Calculated properties

crystal  symmetry  case  theory  cell volume per atom [A^3/atom]  measured
titanium nitride (TiN)  -  -  DFT-PBEsol  9.3  volume = 9.49 Å³/atom (diffraction)
Cd₂Zn₅STe₆  R3m, #160  -  SevenNet-0+D3(BJ) (machine-learned potential)  28.6  -
intermetallic AuIn  Cmmm, #65  -  PET-OMat-S (machine-learned potential)  21.7  -
strontium calcium ruthenium oxide (SrCaRu₂O₆)  I-42m, #121  -1% [100] uniaxial strain  SevenNet-0 (machine-learned potential)  12.1  -
gold silver telluride (AuAgTe₄)  P2/c, #13  +0.75% [010] uniaxial strain  DFT-PBEsol  27.0  unstrained AuAgTe4 (P2/c): volume = 27.81 Å³/atom (diffraction)
potassium bismuth sulfide (KBiS₂)  Cmmm, #65  P2/m-ordered, unlike-pair fraction 67%  MACE-MPA-0+D3(BJ) (machine-learned potential)  24.7  KBiS2 (R-3m): volume = 27.18 Å³/atom (293 K, diffraction)
strontium aluminum niobate (Sr₂AlNbO₆)  P4/mmm, #123  -  SevenNet-l3i5 (machine-learned potential)  12.5  -
SnGe  F-43m  -0.5% biaxial strain in the (110) plane  PET-OMat-S (machine-learned potential)  29.8  -